Computed values

Formula; Symmetry; Case; Functional; Result; expt.
AgSiU; No. 194; -; SevenNet-l3i5 (machine-learned potential); lowest zone-center optical phonon frequency (negative if imaginary) 28.95 cm-1; -
UGe2; Cmmm; +1.5% biaxial strain in the (100) plane; SOGGA11; "D(E) averaged from about 0.2 eV below to about 0.2 eV above EF 1.675 states/eV per atom; DOS spin polarization near EF 54.46 %; highest spin moment of any atom 1.425 μ_B"; unstrained UGe2 (orthorhombic, Cmmm): ordered moment = 1.4 μB (for U, quoted from earlier experiment)
PbZn2STe2; Imm2; -; evGW0@r2SCAN; calculated Eg^dir 1.969 eV; -
BaBi₂Ca₄P₂Sr; No. 107; -; DFT-r2SCAN; formation enthalpy -1.16 eV atom⁻¹; -
Cd₃HgSSe₃; No. 6; -; LMBJ; reciprocal of the direction-averaged inverse hole effective mass 0.400 m0; -
Al₄LaNb₂; No. 139; -; DFT-PBEsol; lowest zone-center optical phonon frequency (negative if imaginary) 110.7 cm-1; -
Ga₅InPSb₅; No. 156; -; DFT-HSE06; calculated energy gap 0.00 eV; -
Cr2TiVN4; Cm; -; DFT-PBEsol; "D(E) averaged from about 0.4 eV below to about 0.4 eV above EF 0.462 states/eV per atom; highest spin moment of any atom 1.962 μ_B"; -